InSb₁₀Te (P3m1, #156); r2SCAN+rVV10; bulk modulus B 38 GPa
MnCu₇ (I4/mmm, #139); r²SCAN; bulk modulus B 149 GPa
scandium monosulfide (P6̄m2, #187); r²SCAN; bulk modulus B 105 GPa
antimony pentasulfide (P2₁/c, #14); r2SCAN+rVV10; bulk modulus B 17 GPa
BiGa₂O₄ (I4₁/amd, #141); r²SCAN; bulk modulus B 94 GPa
Lu₂CrTaO₇ (P4₁22, #91); r2SCAN+U; bulk modulus B 177 GPa
Lu₃MgAs₃Te (I4̄3m, #217); r²SCAN; bulk modulus B 74 GPa
ordered Mg₀.₂₅Cd₀.₅Zn₀.₂₅Sb (Pc, #7); r²SCAN; bulk modulus B 46 GPa
CaPd₅ (P6/mmm, #191); r²SCAN; bulk modulus B 129 GPa
magnesium tungstate (P1̄, #2); r²SCAN; bulk modulus B 19 GPa; vs expt.: MgWO4 (wolframite, P2/c): bulk modulus = 160 GPa (powder, high-pressure x-ray diffraction)
Tb₂BeGe₂ (P4/mbm, #127); r²SCAN; bulk modulus B 86 GPa
Sr₄PdH₃O₃ (I4mm, #107); r2SCAN+rVV10; bulk modulus B 78 GPa
LuSc₂Ir₃ (Cmmm, #65), spin polarisation off; r²SCAN; bulk modulus B 173 GPa
CuMg₂AlSe₄ (I4̄2m, #121); r²SCAN; bulk modulus B 58 GPa
Hf₂BeGeTe (P6̄m2, #187); r2SCAN+rVV10; bulk modulus B 125 GPa
Fe₂Al₂SiTe₂ (C2/m, #12); r²SCAN; bulk modulus B 34 GPa
Cs₂Au₅In₈ (R3̄m, #166); r²SCAN; bulk modulus B 35 GPa
PbCuOSe (P4/nmm, #129); PBEsol; bulk modulus B 35 GPa
Fe14CoAl (Cmmm); r²SCAN; bulk modulus B 173 GPa
LiCo4FeO8 (F-43m); r2SCAN+U; bulk modulus B 196 GPa
CuO (Pbcm); r2SCAN+U; bulk modulus B 119 GPa
TiAl₄ (I4/m, #87), spin polarisation off; r²SCAN; bulk modulus B 105 GPa
calcium metaniobate (P3̄, #147); r2SCAN+U; bulk modulus B 106 GPa
ordered MoTe₁.₅Se₀.₅ (Pm, #6); r2SCAN+rVV10; bulk modulus B 40 GPa